Simulation summary

HSE06@PBE gives a 2H-GaP(11-20) slab (9.6-Å-thick slab) a calculated bandgap energy of 2.27 eV. As measured, GaP (P63mc) has a band gap of 2.19 eV (nanostructure, film, 10 K, photoluminescence excitation).
PBE+D3(BJ) gives trigonal WSTe (#156) a N(E) within ~0.4 eV of EF of 0.070 states/eV per atom.
GGA-PBE predicts that tetragonal CsKF2 (#123) has a unit-cell parameter a of 4.129 angstrom, a length of lattice vector c of 5.813 angstrom, a ρ of 3.518 g/cm3, a ⟨dNN⟩ of 2.906 angstrom and a shortest interatomic contact of 2.906 angstrom.
r²SCAN predicts that an isolated sheet of tetragonal PbZrS2F2 (#99) (layer count 1) (remark: doubtful) has an electron affinity χ of 4.84 eV.
TPSS gives the (111) surface of ceria (CeO2) (Fm-3m) (6.3 Å film) a calculated smallest direct gap of 1.925 eV. In experiments on bulk CeO2 (fluorite, Fm-3m), the smallest direct gap is 3.37 eV (powder, diffuse reflectance).
r²SCAN predicts that a tetragonal FeCoPtNi(110) slab (#99) (7.3-Å-thick slab) has a N(E) within ~0.2 eV of EF of 0.803 states/eV per atom, a spin polarisation near the Fermi level of -54.96 % and a maximum local spin moment of 3.204 μ_B.
rev-vdW-DF2 gives a sheet of GeBiSbTe4 (R3m) (2 layers) (remark: doubtful) an ionisation energy of 4.81 eV.
r²SCAN gives monoclinic Fe3CoPdNi (#8) a N(E) within ~0.2 eV of EF of 0.751 states/eV per atom, a spin polarisation near the Fermi level of -66.23 % and a maximum local spin moment of 3.004 μ_B.
GGA-PBE gives the (100) surface of TiMo3N2 (Imm2) (4.2 Å film) a γ_surf of 1.96 J m-2.
GGA-PBEsol predicts that AlGaP2 (P-4m2) has a highest phonon frequency at q = 0 for the cell used in the calculation of 433.9 cm^-1 and a ΔE_mix vs. F-43m AlP and F-43m GaP of 2.583 meV atom⁻¹.
WC predicts that neutral V_P (site 4 of 4) in triclinic Al3P2As (#1) (24 atoms per supercell, pure elements as reference) (remark: doubtful: it includes the strain energy of another functional's geometry) has a ΔEf of 4.11 eV.
GGA-PBEsol predicts that the (001) surface of MoFe2B4 (Immm) (18.8 Å film) has a ⟨dNN⟩ of 1.934 angstrom, a film thickness (nucleus to nucleus) of 17.06 angstrom and a shortest interatomic contact of 1.779 angstrom.
LDA gives an orthorhombic Si9C(100) slab (#44) (5.5-Å-thick slab) a N(E) within ~0.2 eV of EF of 0.229 states/eV per atom.
WC predicts that Cl_S in a sheet of HfSnS2Se2 (25% Cl-doped) (remark: doubtful) has a work function φ of 5.22 eV.
WC gives L12 Ni3Ga a N(E) within ~0.2 eV of EF of 0.902 states/eV per atom, a mean carrier speed at the Fermi energy of 2.401 10⁵ m/s, a spin polarisation near the Fermi level of -41.19 % and a maximum local spin moment of 0.278 μ_B.
GGA-PBEsol predicts that a tetragonal Si5C(100) slab (#119) (5.4 Å thick hydrogen-passivated film) has a surface energy referenced to the bulk and molecular H2 of -0.217 J m-2.
GGA-PBE predicts that orthorhombic Ti2SiSn (#31) has a unit-cell parameter a of 3.825 angstrom, a b lattice parameter of 6.943 angstrom, a length of lattice vector c of 5.360 angstrom, a ρ of 5.658 g/cm3, a ⟨dNN⟩ of 2.627 angstrom and a shortest interatomic contact of 2.594 angstrom.
GGA-PBEsol predicts that a monoclinic InGaAl2P4(010) slab (#8) (3.9-Å-thick slab) has a ⟨dNN⟩ of 2.318 angstrom, a film thickness (nucleus to nucleus) of 2.583 angstrom and a shortest interatomic contact of 2.281 angstrom.
GGA-PBE gives a neutral O interstitial in Zr2CN (R-3m) (28-atom cell) a N(E) within ~0.4 eV of EF of 0.209 states/eV per atom.
PBE+D3(BJ) gives a sheet of Bi2PCl2I (Pmn21) (1 layer) a ΔHf of -0.55 eV per atom.
GGA-PBEsol predicts that trigonal GaAlSbAs (#156) has a volume per atom of 25.7 Å^3/atom.
PET-OMat-S+D3(BJ) (machine-learned potential) predicts that an isolated sheet of monoclinic Mo2Se3Te (#8) (2-layer slab) has a cleaving energy of 0.58 J m-2.
GGA-PBEsol predicts that neutral V_P in trigonal BaCd2P2 (#164) (30-site supercell) (remark: doubtful) has a total spin magnetic moment of the cell of 0.331 μ_B and a maximum local spin moment of 0.062 μ_B.
GGA-PBEsol predicts that As_O (site 5 of 7) in orthorhombic La2Ti2O7 (#36) (7.14% As-doped) (remark: doubtful) has a total spin magnetic moment of the cell of 0.500 μ_B and a maximum local spin moment of 0.159 μ_B.